Task: estimate the GW (G₀W₀@PBE) result for Mg3P2 [P-3m1].
Answer: theoretical lowest direct band-gap energy E_dir 2.536 eV
Measurements on Mg3P2 (Ia-3) find a band gap of 1.6 eV (approximate value).

Task: estimate the PBE result for Ga2AlP3 [I-4m2].
Answer: theoretical lowest direct band-gap energy E_dir 1.751 eV

Task: estimate the PBEsol result for Li2TaNbO6 [Amm2].
Answer: theoretical lowest direct band-gap energy E_dir 3.436 eV

Task: estimate the PBE result for LiCo2GaO4 [C2/m] (biaxially strained by +3% in the (001) plane, cell otherwise fixed) (remark: doubtful: the gap is so narrow that the bands may be crossed or inverted).
Answer: theoretical lowest direct band-gap energy E_dir 0.073 eV

Task: estimate the PBEsol result for Al2ScInN4 [P2/m].
Answer: theoretical lowest direct band-gap energy E_dir 1.904 eV

Q: What does PBE0 give for GeSiN2O [Cm] (biaxially strained by -3.6% in the (001) plane, cell otherwise fixed)?
A: The theoretical lowest direct band-gap energy E_dir is 7.170 eV.

Q: What does HSE06@PBE give for LiBaLaTeO6 [F-43m] (at 16 GPa)?
A: The theoretical lowest direct band-gap energy E_dir is 5.914 eV.

Q: What does GW (G₀W₀@PBE) give for SiZrO4 [Cmmm]?
A: The theoretical lowest direct band-gap energy E_dir is 3.176 eV.

Q: What does r2SCAN give for rock-salt KCl [Fm-3m]?
A: The theoretical lowest direct band-gap energy E_dir is 5.835 eV.
Experimentally, it has a band gap of 8.5 eV.

Task: estimate the HSE03 result for Sc2GaN3 [P-6m2] (P3m1 ordered phase, 33% dissimilar pairs).
Answer: theoretical lowest direct band-gap energy E_dir 1.760 eV

Task: estimate the TASK result for 4H-ZnS.
Answer: theoretical lowest direct band-gap energy E_dir 3.721 eV
As measured, ZnS (P63mc) has a band gap of 3.85 eV (4H).

Q: What does HSE06@PBE give for α-CdSO4 [Pmn21]?
A: The theoretical lowest direct band-gap energy E_dir is 5.098 eV.

Q: What does SCAN give for ScGaN2 [P3m1]?
A: The theoretical lowest direct band-gap energy E_dir is 2.645 eV.

Q: What does PBE give for phenacite-type Ge3N4 ((0001) biaxial strain, ε = -1.5%)?
A: The theoretical lowest direct band-gap energy E_dir is 2.034 eV.

Q: What does HSE06@PBE give for Ba2YNbO6 [Fm-3m] ((111) biaxial strain, ε = +1%)?
A: The theoretical lowest direct band-gap energy E_dir is 4.800 eV.
Experiment gives unstrained Ba2YNbO6 (Fm-3m) a band gap of 3.8 eV (powder, diffuse reflectance).

Q: What does PBE+D3(BJ) give for MgZn3Sn2Si2N8 [C2] (ε_[100] = -1.2%, uniaxial)?
A: The theoretical lowest direct band-gap energy E_dir is 1.672 eV.

Task: estimate the PBE result for Sc2O3 [R3m].
Answer: theoretical lowest direct band-gap energy E_dir 3.544 eV
Experimentally, Sc2O3 (cubic, Ia-3) has a band gap of 6.0 eV.

Q: What does HSE06@PBE give for rutile SnO2 [P42/mnm] (+1.6% biaxial strain in the (001) plane)?
A: The theoretical lowest direct band-gap energy E_dir is 2.684 eV.
Measurements on SnO2 (P42/mnm) find a band gap of 3.5 eV (n-type electrode).

Task: estimate the HSE06@PBE result for GaB3N3P [Pmm2] (at a pressure of 2 GPa).
Answer: theoretical lowest direct band-gap energy E_dir 2.609 eV

Task: estimate the PBE+D3(BJ) result for HfSSe [P3m1] (+2% [11-20] uniaxial strain, lateral dimensions fixed).
Answer: theoretical lowest direct band-gap energy E_dir 1.460 eV

Q: What does GW (G₀W₀@PBE) give for rock-salt NaCl [Fm-3m] (+3% uniaxial strain along [111])?
A: The theoretical lowest direct band-gap energy E_dir is 8.001 eV.
Experiment gives unstrained NaCl (NaCl structure, Fm-3m) a band gap of 8.5 eV (approximate value).

Q: What does PBE give for Na2PtC2 [P-3m1]?
A: The theoretical lowest direct band-gap energy E_dir is 0.370 eV.

Task: estimate the r2SCAN+D4 result for InGa3TeSe3 [P3m1] (ε_[11-20] = +1%, uniaxial).
Answer: theoretical lowest direct band-gap energy E_dir 0.222 eV

Q: What does PBEsol0 give for Pb2TiSnO6 [P4mm] (ε_[110] = -2%, uniaxial)?
A: The theoretical lowest direct band-gap energy E_dir is 3.992 eV.

Q: What does PBE+D3(BJ)+U give for K2ZnSiSe4 [I-4] (on the lattice of K2CdSiSe4)?
A: The theoretical lowest direct band-gap energy E_dir is 2.078 eV.

Q: What does PBE give for Y4Sc2InGaN8 [Cm] ((001) biaxial strain, ε = -3.6%)?
A: The theoretical lowest direct band-gap energy E_dir is 0.659 eV.

Task: estimate the r2SCAN result for CdAl2O4 [Fd-3m] (on the lattice of ZnAl2O4).
Answer: theoretical lowest direct band-gap energy E_dir 4.017 eV

Q: What does r2SCAN give for TiSiC2 [Cm] ((001) biaxial strain, ε = +2.4%)?
A: The theoretical lowest direct band-gap energy E_dir is 1.195 eV.

Q: What does revTPSS give for RbCa4AsO3 [P-6m2] (with the lattice vectors of KCa4AsO3)?
A: The theoretical lowest direct band-gap energy E_dir is 1.808 eV.

Q: What does GW (G₀W₀@PBE) give for LiNbO3 [P4mm] ([001]–[110] shear strain: +3.38%)?
A: The theoretical lowest direct band-gap energy E_dir is 4.217 eV.
As measured, unstrained LiNbO3 (R3c) has a smallest direct gap of 4.0 eV (single crystal, 298 K, direct transition).

Q: What does HSE06@PBE give for SnWO5 [Pm] (ε_[001] = +1.2%, uniaxial)?
A: The theoretical lowest direct band-gap energy E_dir is 2.656 eV.

Q: What does HSE06@PBE give for SnGeO4 [Cmmm]?
A: The theoretical lowest direct band-gap energy E_dir is 2.776 eV.